[PET-OMat-S (machine-learned potential)] ScYB2O6 (space group R-3), +3% biaxial strain in the (0001) plane: V/N = 11.4 Å3/atom
[PBEsol] TiSe2, 2D slab (remark: without LO-TO splitting): highest phonon wavenumber at q = 0 (without LO–TO splitting) = 309 cm⁻¹
[SevenNet-0 (machine-learned potential)] BaSrRu2O6 (space group Amm2): Voigt–Reuss–Hill shear modulus = 54.75 GPa, VRH Young's modulus = 144.8 GPa
[r²SCAN] Zr3HfO8 (space group P-4m2) (remark: doubtful): harmonic mean of the directional hole effective masses = 1.566 m_0
[LDA (VWN)] half-Heusler BiNiY: theoretical smallest direct gap = 0.679 eV
[PBEsol] Sn4PbGe3 (space group Pm), +0.75% shear strain between [010] and [001]: DOS within ~0.2 eV of EF = 0.111 states/eV per atom, energy difference ΔE with respect to the unstrained lattice = 0.090 meV per atom, shear stress σs = 0.124 GPa
[PBE+U] Mn3AsO7 (space group R3m): V/N = 12.8 Å3/atom
[PBE] rhombohedral V2O3, spins alternating (10-10) planes: V/N = 9.9 Å3/atom [observed: V2O3 (R-3c): volume = 9.91 Å³/atom (diffraction)]
[PBEsol] SnTi3Se8 (space group P-4): density = 4.500 g/cm3, avg. NN distance rNN = 2.403 angstrom, length of lattice vector a = 5.663 angstrom, unit cell dimension c = 10.29 angstrom, mean distance between the titanium site and the 4 closest atoms = 2.390 angstrom
[PBE] Ti2ZrBa3O9 (space group Pmm2): largest Ti–ligand distance in the first coordination shell = 2.059 angstrom
[LDA] MgCr2O4 (space group I41/amd): theoretical bandgap energy = 1.21 eV [observed: MgCr2O4 (Fd-3m): band gap = 3.47 eV (nanostructure, UV-vis absorbance)]
[PBE] AuLi2KO2 (space group I4mm): Voigt–Reuss–Hill shear modulus = 22.38 GPa, VRH Young's modulus = 58.85 GPa, C11 = 66.66 GPa, C12 = 37.74 GPa, C13 = 41.51 GPa
[MACE-MPA-0 (machine-learned potential)] Zn2Co6CSe (space group P4/mmm): V/N = 13.2 Å3/atom
[PBEsol] Nb3ZrSi2Ge2 (space group Pmm2): V/N = 16.5 Å3/atom
[LDA] GaRu3 (space group Fm-3m): DOS within ~0.2 eV of EF = 1.114 states/eV per atom, ⟨vF⟩ = 2.049 10⁵ m/s, spin polarization ratio near the Fermi energy = -2.18 %, maximum spin magnetic moment on a single atom = 0.696 μB
[HSE06@PBE] LiZnPO4 (space group I-4), -2% uniaxial strain along [001]: theoretical smallest direct gap = 7.162 eV
[SCAN] MnCO3 (space group R-3c), on the lattice of ZnCO3: total magnetic moment per atom = 1.00 μB per atom
[PET-OMat-S+D3(BJ) (machine-learned potential)] AlScInN3 (space group P2_1): lowest optical phonon frequency at Γ (imaginary shown as negative) = 124.3 cm⁻¹
[PBEsol] SnGaFe6 (space group P-6m2), at 5 GPa: DOS within ~0.2 eV of EF = 0.571 states/eV per atom, spin polarization ratio near the Fermi energy = -28.90 %, maximum spin magnetic moment on a single atom = 2.202 μB
[PBEsol] SnGeSi2O8 (space group Imm2), -1% biaxial strain in the (001) plane: length of lattice vector a = 6.101 angstrom, lattice parameter b = 6.252 angstrom, unit cell dimension c = 5.792 angstrom, density = 5.644 g/cm3, avg. NN distance rNN = 1.804 angstrom, shortest O nearest-neighbour distance = 1.756 angstrom
[SevenNet-0 (machine-learned potential)] Ti3Co3Ge2Si (space group P-6), +2% biaxial strain in the (0001) plane, other dimensions held: energy difference ΔE with respect to the unstrained lattice = 11.00 meV per atom, mean in-plane stress (negative in compression) = 6.224 GPa
[RPBE] MgScLuO4 (space group Aem2), at 6 GPa: V/N = 11.7 Å3/atom
[PET-OMAD-S (machine-learned potential)] HfSe2 (space group P4_2/nmc): ΔHf = -1.01 eV atom⁻¹
[PBE] ScSbSeTe2, 2D slab (remark: doubtful): electron affinity = 4.97 eV
[PBE] GaAlN2 (space group P3m1), -1.5% biaxial strain in the (11-20) plane: length of lattice vector a = 3.144 angstrom, unit cell dimension c = 5.065 angstrom, density = 4.719 g/cm3, avg. NN distance rNN = 1.905 angstrom, shortest N nearest-neighbour distance = 1.891 angstrom, largest N–ligand distance in the first coordination shell = 1.965 angstrom
[PBE+SOC] wurtzite CdO (space group P6_3mc): V/N = 17.0 Å3/atom [observed: CdO (Fm-3m): volume = 12.95 Å³/atom (diffraction)]
[PBEsol] zinc blende ZnS (space group F-43m): theoretical smallest direct gap = 2.212 eV [observed: band gap = 3.7 eV (zincblende, 300 K)]
[PBE] Lu4Ti3O12 (space group R-3): bulk modulus B0 = 161 GPa
[PBEsol] MgCu2-type SrAl2 (space group Fd-3m) (remark: without LO-TO splitting): highest phonon wavenumber at q = 0 (without LO–TO splitting) = 303 cm⁻¹
[PBE] ZnMgO2 (space group P-4m2), +2.4% biaxial strain in the (001) plane: V/N = 12.4 Å3/atom
[PBE+D3(BJ)] GaIn3Te2Se2 (space group P3m1) (remark: doubtful: the gap is so narrow that the bands may be inverted): harmonic mean of the directional hole effective masses = 0.071 m_0
[LDA] Co2RhTa (space group P4/mmm): lowest optical phonon frequency at Γ (imaginary shown as negative) = 137.7 cm⁻¹